Calculated properties

compound  symmetry  system  experiment  method  remark  calculated band gap [eV]
HfTi₂C₂N  P3̄m1, No. 164  -  -  LDA (VWN)  -  0.00
ordered Hf₀.₂₅Zr₀.₂₅Ti₀.₅O₂  C2/m, No. 12  -0.5% (100) biaxial strain  -  r2SCAN  -  2.52
ZrS₂ (zirconium disulphide)  P4₂/nmc, No. 137  -  ZrS2 (phase not stated): band gap = 1.68 eV (single crystal, 298 K, indirect, E perpendicular to c, optical transmission)  LDA (VWN)  -  0.66
ordered AlTe₀.₅Se₀.₅  R3m, No. 160  -  -  HSEsol  -  1.55
ordered CdS₀.₇₅Se₀.₂₅  Cm, No. 8  -3% (001) biaxial strain  -  PBE  -  0.82
BAlSb2  R3m  +1% biaxial strain in the (0001) plane  -  vdW-DF-C09  -  0.00
MnTaSe₂Te₂  P6̄m2, No. 187  -  -  LDA  not the ground state  0.00
CuSn₄  Ccce, No. 68  -  -  PBE  -  0.00
ordered In₀.₇₅Al₀.₂₅Sb₀.₂₅As₀.₇₅  Pmm2, No. 25  -  -  MS2  -  0.20
HfTi3AlN3  P-3m1  +0.5% uniaxial strain along [0001]  -  PBEsol  -  0.00
hexagonal WSi2  P6422  -  WSi2 (hexagonal, P6222): band gap = 0.4 eV (film, thermal gap from intrinsic region above 800 K, metastable phase, sheet resistivity vs temperature)  HSE06  -  0.48
layered LiTiO2  R-3m  -  -  LDA  -  0.00
ordered In₀.₅Al₀.₅As  P3m1, No. 156  -  -  optB88-vdW  -  0.54
ordered Ba₀.₅Ca₀.₅ReH₉  P3̄m1, No. 164  +1.2% uniaxial deformation along [0001]  -  HSE06  -  4.68
GeSiN₂O  Cm, No. 8  -1.5% (001) biaxial strain  -  HSE06@PBE  -  5.36
SnSi4C5  R3m  +1.5% biaxial strain in the (0001) plane  -  PBE  -  1.19
ordered W₀.₅Mo₀.₅STe  P3m1, No. 156  +6.75% [11̄00]/[112̄0] shear strain  -  rev-vdW-DF2  doubtful: the k-points may have missed a band edge, or a crossing of bands  0.15
GeS (germanium(II) sulfide)  P6₃/mmc, No. 194  -  GeS (phase not stated): band gap = 1.65 eV (direct)  RPBE  -  0.00
Hf3CN2  P21/m  +2% biaxial strain in the (001) plane  -  BLYP  -  0.00
ordered Al₀.₇₅In₀.₂₅P  P4̄3m, No. 215  at the lattice parameters of Al₃InAs₄  -  HSE06  -  2.25
ordered Cd₀.₇₅Mg₀.₂₅Se₀.₇₅Te₀.₂₅  P3m1, No. 156  ε = +1.5% along [112̄0], all other strain components zero  -  PBEsol  -  0.55
wurtzite GaP  P63mc  +1.2% uniaxial strain along [11-20]  GaP (P63mc): band gap = 2.19 eV (nanostructure, film, 10 K, photoluminescence excitation)  GW (G0W0 from PBEsol)  -  1.86
ordered Ga₀.₅Al₀.₅N  P3m1, No. 156  ε = +1.5% along [0001], all other strain components zero  -  HSE06@PBE  -  3.66
Zn₂V₂O₇ (zinc pyrovanadate)  C2/m, No. 12  at the lattice parameters of Zn₂P₂O₇  -  HSE03  -  3.29
Ir₂NiCoAl₈  C222, No. 21  -  -  r2SCAN  -  0.00
PtSSe  -  sheet  -  LDA  -  1.42
ordered PbS₀.₅Se₀.₅  R3̄m, No. 166  -  PbS0.5Se0.5 (alloy, Fm-3m): band gap = 0.33 eV (300 K)  HSE06@PBE  -  0.59
Sr₂TiSnO₆  P4/mmm, No. 123  -  -  PBEsol  -  2.93
CrVO₄ (chromium(III) vanadate)  Cmmm, No. 65  initial symmetry P2/m  CrVO4 (Cmcm): optical gap = 2.62 eV (from a Tauc plot for direct transitions, at room temperature, by optical absorption, on a pressed polycrystalline pellet)  HSE06  -  0.00
TiSi₃O₈  P3m1, No. 156  -  -  r2SCAN+rVV10  -  4.76
ordered Mg₀.₅Zn₀.₅O  P3m1, No. 156  ordered P3m1 structure with 17% unlike-atom pairs  Mg0.5Zn0.5O (alloy, P63mc): band gap = 4.5 eV (film)  PBE0@PBE  -  3.98
Ba₂ZnN₂  I4/mmm, No. 139  -  -  PBE0@PBE  -  1.89